DFT results

Q: What does r2SCAN+D4 give for orthorhombic I2 Li1 O4 Sb3 (#38)?
A: The mean electron effective mass is 0.41 electron masses.

Task: estimate the PET-OMat-S (machine-learned potential) result for hexagonal ordered Hf<sub>0.5</sub>Zr<sub>0.5</sub>Ni<sub>2</sub>Al (#187).
Answer: bulk modulus 150 GPa

Task: estimate the rev-vdW-DF2 result for Ca4As2HBr (R-3m).
Answer: computed band gap 1.37 eV

Task: estimate the r2SCAN meta-GGA result for rhombohedral As6 In7 N1 (#160) (same cell size and shape as In<sub>7</sub>NP<sub>6</sub>).
Answer: mean distance to the nearest neighbour 2.470 Å and mean distance from the As site to its 4 nearest neighbours 2.541 Å

Q: What does G0W0+BSE give for hexagonal Br1 H1 I1 Y1 (#186) (pressure: 1 GPa)?
A: The refractive index at 589 nm with excitons is 2.309.

Task: estimate the DFT (PBEsol) result for orthorhombic Al1 S4 W1 (#65) (+5.4% shear deformation between [100] and [001]) (remark: without LO-TO splitting).
Answer: highest zone-center phonon frequency 463 cm⁻¹

Task: estimate the DFT (PBEsol) result for Cs2NaYCl6 (Fm-3m).
Answer: volume 30.3 Å³ per atom
In experiments on it, the volume is 30.97 Å³/atom (diffraction).

Q: What does HSE06 hybrid DFT give for tetragonal Ba1 Cu1 Zn3 (#107)?
A: The density of states within about 0.2 eV of the Fermi level is 0.505 states/eV per atom.

Q: What does rVV10 give for monoclinic elemental phosphorus (#10)?
A: The lowest optical phonon at the zone centre (negative if imaginary) is 146.2 cm⁻¹.

Q: What does HSE06 hybrid DFT give for rhombohedral ordered Mg<sub>0.25</sub>Cd<sub>0.5</sub>Zn<sub>0.25</sub>S (#160)?
A: The lattice constant a is 4.035 Å, the lattice constant c is 39.78 Å, the density is 3.931 g/cm³ and the mean distance to the nearest neighbour is 2.446 Å.

Q: What does DFT (PBEsol) give for monoclinic ordered AlSb<sub>0.75</sub>As<sub>0.25</sub> (#4)?
A: The volume is 24.9 Å³ per atom.

Q: What does MACE-MPA-0+D3(BJ) (machine-learned potential) give for rhombohedral Cl3 Cs1 (#166) (remark: without LO-TO splitting)?
A: The highest zone-center phonon frequency is 265 cm⁻¹.